Simulation summary

Crystal & Symmetry & Case & expt. & Theory & Remark & Result \\
\hline
CoW₃ & Pm-3n & in the unit cell of V₃Co & - & LDA & - & net spin moment 0.00 Bohr magnetons per atom \\
tantalum monoxide & R-3m & at 8 GPa & TaO (Fm-3m) at ambient pressure: volume = 10.50 Å³/atom (diffraction) & HSE06 & - & cell volume per atom 10.6 Å³/atom \\
zinc oxide & R3m & - & ZnO (P63mc): volume = 11.90 Å³/atom (293 K, diffraction) & HSE06 & - & cell volume per atom 11.9 Å³/atom \\
In4Al2P3Sb3 & P3m1 & -1.6% uniaxial strain along [11-20] & - & r2SCAN+D3(BJ) & - & ΔE vs. the undeformed cell 1.592 meV atom⁻¹; uniaxial stress σ (positive in tension) -1.257 GPa \\
CNTaTi & Imm2 & - & - & MACE-MPA-0 (machine-learned potential) & - & bulk modulus B 299 GPa \\
NbPSi & P4/nmm & +1.5% shear, axes [001] and [110] & - & HSE06 & - & lowest Γ-point phonon frequency excluding acoustic modes (imaginary reported as negative) 119.3 cm^-1 \\
In₃N₂PSc₆ & C2/m & - & - & LDA & doubtful: it includes the strain energy of another functional's geometry & formation energy per atom -1.24 eV/atom \\
Ca2Mg3Pd2 & C2/m & - & - & r2SCAN+rVV10 & - & formation energy per atom -0.50 eV/atom \\
sodium hexafluorobismuthate & R-3 & - & - & PBEsol+D3(BJ) & - & average electron effective mass 1.14 m₀ \\
Cl₂Cs₂I₂Mg & I4/mmm & -2.25% [100] uniaxial strain & - & PBEsol & without LO-TO splitting & ω_max(Γ) 217 cm^-1 \\
Hg₄MgS₄Te & Imm2 & - & - & PBEsol & - & modulus of rigidity (Hill average) 13.57 GPa; polycrystalline Young's modulus (Hill) 37.59 GPa; Voigt-Reuss-Hill Poisson ratio ν_VRH 0.386; isotropic aggregate VP 3.269 km s⁻¹; polycrystalline transverse sound velocity 1.411 km s⁻¹; θD from elastic constants 159.4 K \\
ordered Zr₂Se₀.₅S₀.₅ & C2/m & - & - & PBEsol & - & cell volume per atom 20.5 Å³/atom \\